Cs2MgCdSbAs [I212121, No. 24] by TPSS → cell volume per atom 35.2 Å^3/atom
NpOS [P4/nmm, No. 129] by PBEsol+SOC → max. atomic spin moment ms 2.744 μ_B, maximum absolute site-resolved orbital moment m_orb 2.472 μ_B
Zr2TaRh [P4/mmm, No. 123], Hf replacing Ta, 1 in every 8 substituted by rev-vdW-DF2 (remark: doubtful: it includes the strain energy of another functional's geometry) → ΔE_sub -0.22 eV
Ga3Al2N2As3(11-20) [R3m, No. 160], film 7.3 angstroms in thickness by HSE06 → calculated Eg 1.88 eV
MnPbTeO6 [P312], (11-20) surface, 7.7 Å film by r²SCAN (remark: not the ground state) → ionisation energy 6.61 eV
ZnAu2F8 [P21/c, No. 14], Ag replacing Zn, 1 in every 4 substituted by GGA-PBEsol → total magnetic moment per cell 1 μ_B, max. atomic spin moment ms 0.466 μ_B
lanthanum oxide bromide (LaOBr), (101)-cut slab, with a thickness of about 14 Å by GGA-PBEsol → calculated Eg 3.31 eV
La2Cu6P3(10-10) [P-62m, No. 189], film 6.2 angstroms in thickness by r2SCAN+SOC (remark: doubtful: it includes the strain energy of another functional's geometry) → surface energy σ 1.03 J/m2
Ti5Si3 [P63/mcm], Rh substituting for Ti (8-fold site), 1 in 20 by HSE06 → ΔE_sub -0.12 eV
Sc2SnAs [R-3m, No. 166], neutral Sc on the Sn site, 28-atom host supercell by HSE12s → N(E) within ~0.4 eV of EF 0.436 states/eV per atom
IrP2 [P21/c] by HSE06 → calculated largest Eg near the Fermi energy 1.284 eV, calculated E_LUMO − E_HOMO 1.284 eV [experiment: optical gap 1.1 eV (arsenopyrite, single crystal, 295 K, contains 0.24 wt% Sn and 0.006 wt% Cu, optical absorption)]
calcium dihydride (CaH2) [Fm-3m, No. 225] by LDA → cell volume per atom 12.4 Å^3/atom [experiment: CaH2 (Pnma): volume 12.23 Å³/atom (293 K, diffraction)]
Ba3FeSb2O6(10-10) [P-3m1, No. 164], film 5.0 angstroms in thickness by HSE06 (remark: not the ground state) → magnetization M 0.50 μB per atom
Ba9In4 [P-1], neutral In vacancy, 26-atom cell by r²SCAN → mean outward relaxation of the nearest neighbours around the defect 0.113 Å, maximum displacement of a host atom from its unrelaxed position 0.302 Å
Zr4V4RuNi3 [Amm2, No. 38], neutral interstitial H, 36-atom host supercell by r2SCAN+rVV10 → N(E) within ~0.4 eV of EF 0.984 states/eV per atom
WPd5Cu4 [P4/mmm, No. 123] by PET-MAD-S 1.6 (machine-learned potential) → ΔHf -0.08 eV atom⁻¹